Computed values

formula & space group & case & theory & remark & result & measured \\
\hline
Hf4Ti3C3N4 & I4mm & - & PET-OMat-S (machine-learned potential) & - & formation enthalpy -1.43 eV atom⁻¹ & - \\
BN & F-43m & - & DFT-PBEsol & without LO-TO splitting & highest phonon wavenumber at q = 0 (without LO–TO splitting) 1047 cm-1 & highest zone-centre phonon = 1056 cm⁻¹ (zinc blende (cubic), Raman scattering) \\
CdHgS₄Zn₂ & P3m1, No. 156 & under biaxial strain of +2% in the (0001) plane & HSE06@PBE & - & theoretical band gap E_g 1.66 eV & - \\
AlCaHgLi & F4̄3m, No. 216 & - & SevenNet-l3i5 (machine-learned potential) & - & G_H 6.32 GPa; VRH-averaged elastic modulus E 18.04 GPa; C11 48.65 GPa; C12 38.20 GPa; C44 7.18 GPa; ν_H 0.428 & - \\
RuIr & P-6m2 & - & DFT-PBE & - & mean atomic volume 14.1 Å3/atom & - \\
F₅K₂Mn & C2/m, No. 12 & - & PBE+U & - & highest spin magnetic moment among all atomic sites 3.830 μ_B & - \\
As₄CdSY₄ & R3m, No. 160 & +2% uniaxial deformation along [0001] & DFT-PBE & - & lattice parameter a 4.481 Å; c 56.39 Å; density ρ 4.064 g/cm³; average nearest-neighbour interatomic distance 2.723 Å; smallest first-neighbour distance of cadmium 2.623 Å; d_max from Cd to its first coordination shell 2.748 Å & - \\
paramelaconite (Cu₄O₃) & - & under biaxial strain of +1.2% in the (001) plane & MACE-MPA-0 (machine-learned potential) & - & mean atomic volume 12.5 Å3/atom & unstrained Cu4O3 (I41/amd): volume = 12.09 Å³/atom (diffraction) \\
Ge₂LaMg₂ & P3̄m1, No. 164 & - & PET-OMat-S (machine-learned potential) & - & formation enthalpy -0.50 eV atom⁻¹ & - \\
ReSSe & P6̄m2, No. 187 & - & PBE+D3(BJ) & - & lattice parameter a 3.151 Å; c 12.37 Å; density ρ 9.281 g/cm³; average nearest-neighbour interatomic distance 2.466 Å & - \\
GePb & F4̄3m, No. 216 & -1.6% uniaxial deformation along [111] & DFT (LDA) & - & average DOS within approximately ±0.2 eV of the Fermi level 0.161 states/eV per atom; average electron speed at the Fermi level 8.302 10⁵ m/s; E_strain 1.980 meV atom⁻¹; uniaxial stress (+ tensile, − compressive) -1.250 GPa & - \\
post-perovskite CaIrO₃ & - & pressure: 12 GPa & DFT-PBE & doubtful & average DOS within approximately ±0.2 eV of the Fermi level 0.587 states/eV per atom; highest spin magnetic moment among all atomic sites 0.276 μ_B & - \\
VW & R-3m & - & DFT-PBEsol & - & formation enthalpy -0.06 eV atom⁻¹ & - \\
ordered MgS₀.₅Se₀.₅ & P3m1, No. 156 & - & PET-MAD-S 1.6 (machine-learned potential) & - & lowest zone-center optical phonon frequency (negative if imaginary) 44.36 cm-1 & - \\
O₂Ti & Fd3̄m, No. 227 & -2.4% uniaxial deformation along [001] & DFT-PBE & without LO-TO splitting & highest phonon wavenumber at q = 0 (without LO–TO splitting) 974 cm-1 & unstrained O2Ti (rutile, P42/mnm): highest zone-centre phonon = 24.78 THz, or 826.6 cm⁻¹ (B2g mode, Raman scattering) \\
PbS & - & sheet & DFT-PBE & - & theoretical band gap E_g 2.07 eV & - \\
Li₂NbO₆V & P4/m, No. 83 & in the Li₂TaNbO₆ lattice & DFT-PBEsol & doubtful & hole effective mass m_h* harmonically averaged over directions 1.823 m_e & - \\
S₅SeSn₃ & P3m1, No. 156 & under biaxial strain of -1.5% in the (0001) plane & PET-OMat-S+D3(BJ) (machine-learned potential) & - & mean atomic volume 22.9 Å3/atom & - \\
ordered Sc₀.₅In₀.₅N & R3̄m, No. 166 & - & DFT (r2SCAN) & - & theoretical band gap E_g 2.26 eV & - \\
Ni₃SiZn & Pm3̄m, No. 221 & - & WC & - & average DOS within approximately ±0.2 eV of the Fermi level 0.598 states/eV per atom & - \\
W4SeS7 & R3m & +1% biaxial strain in the (0001) plane & GFN1-xTB (tight binding) & - & E_strain 2.453 meV atom⁻¹; mean in-plane stress σ_∥ (positive = tensile) 2.262 GPa & - \\
CdHgSeTe & I-4m2 & - & MACE-MPA-0 (machine-learned potential) & - & C44 19.53 GPa; ν_H 0.338; speed of sound (longitudinal, polycrystalline) 2.903 km s⁻¹; transverse elastic wave velocity in the polycrystal 1.437 km s⁻¹; Debye temperature from elastic constants 148.6 K & - \\
InLiOTe & Pmm2, No. 25 & under biaxial strain of -0.8% in the (001) plane & DFT (LDA) & - & d_max from O to its first coordination shell 2.111 Å & - \\
ordered Ga₀.₅In₀.₅As & P3m1, No. 156 & - & DFT-PBEsol & - & formation enthalpy -0.21 eV atom⁻¹ & - \\